- rutile vanadium dioxide, (001) face, 5.6 Å thin film: GGA-PBEsol mean density of states in a window of roughly ±0.2 eV centred on E_F 0.489 states/eV per atom, spin polarisation in the vicinity of the Fermi level 92.97 %, largest local magnetic moment (spin contribution) 1.096 μ_B
- MgCd4S4Te [#119]: GGA-PBE (remark: without LO-TO splitting) ω_max(Γ) 324 cm⁻¹
- AlIn3Sb2As2 [Cmm2]: GGA-PBEsol heat of formation -0.14 eV per atom
- spinel ZnIn2O4 [Fd-3m]: GGA-PBE isotropic aggregate V_P 5.750 km/s, shear sound speed (polycrystalline) 3.008 km/s, Debye temperature (elastic) 423.3 K
- K2RhF6 [P-3m1], (10-10) surface, 9.9 Å film: SevenNet-l3i5 (machine-learned potential) γ_surf 0.20 J m-2
- ordered ZnSe0.4Te0.6 [#160]: PET-MAD-S 1.6 (machine-learned potential) cell volume per atom 26.2 Å³/atom
- CoCu3 [#123], (110) face, 3.5 Å thin film: MEAM (force field) γ_surf 1.47 J m-2
- RhCoNi3 [Imm2]: GGA-PBE (remark: doubtful: it includes the strain energy of another functional's geometry) heat of formation 0.04 eV per atom
- C40 TaSi2 [P6422], (0001) surface, 10.9 Å film: GGA-PBEsol work function Φ 4.25 eV; vs measured: TaSi2 (P6222): work function 4.71 eV (298 K)
- GeSi2N4 [#11], (010) face, 7.4 Å thin film: r²SCAN electron affinity (EA) 4.66 eV
- K2Sb2HfS6 [#147], (10-10) face, 5.9 Å thin film: GGA-PBE ionization energy 4.32 eV
- YMoSe3 [#156], isolated sheet, 2-layer: PBE+D3(BJ) (remark: doubtful) work function Φ 5.96 eV
- TaNbSe3 [#11], (010) face, 3.4 Å thin film: GGA-PBE mean NN distance 2.525 angstrom, slab thickness between the outermost nuclei 3.375 angstrom, minimum interatomic distance 2.495 angstrom
- ordered IrIn1.25Ga0.75 [#215], Cd_Ga defect, substituted fraction x = 1/6: r²SCAN a 6.216 angstrom, average distance from the impurity site to the 4 nearest atoms 2.770 angstrom, ΔV_atom/V_atom 1.226 %
- CoNiSi4 [#166], (11-20) face, 7.5 Å thin film: GGA-PBE work function Φ 4.97 eV
- CrWMo2O12 [#1]: revTPSS (remark: doubtful: it includes the strain energy of another functional's geometry) mixing energy relative to WMoO6 and CrMoO6 in the P21 structure 13.94 meV/atom
- α-Sr2VO4 [#139], (001) face, 6.3 Å thin film: r2SCAN+rVV10 work function Φ 1.96 eV
- matlockite-type BaFCl, (100) face, 6.6 Å thin film: GGA-PBE electron affinity (EA) 1.27 eV
- BiYO2Te [#107], V_Bi (q = 0) defect, supercell of 25 atoms: DFT-LDA mean radial shift ⟨Δr⟩ of the defect's first neighbours (negative if inward) 0.206 angstrom, greatest distance moved by any host atom 0.207 angstrom
- trirutile magnesium tantalate, (001) face, 13.8 Å thin film: DFT-LDA (remark: doubtful: it includes the strain energy of another functional's geometry) γ_surf 2.67 J m-2
- gold(I) bromide [#138]: rev-vdW-DF2 a 4.177 angstrom; vs measured: a = 4.296, c = 12.146 Å (diffraction)
- ordered Sr0.5Ca0.5Te [#123], (110) face, 12.9 Å thin film: DFT-LDA electron affinity (EA) 3.07 eV
- cesium aluminate [#227], Ge_Al defect, substituted fraction x = 1/8: DFT-LDA a 8.113 angstrom, average distance from the impurity site to the 4 nearest atoms 1.834 angstrom, ΔV_atom/V_atom 2.544 %
- boron antimonide, Ge_B defect in a sheet, substituted fraction x = 1/16: GGA-PBEsol electron affinity (EA) 4.65 eV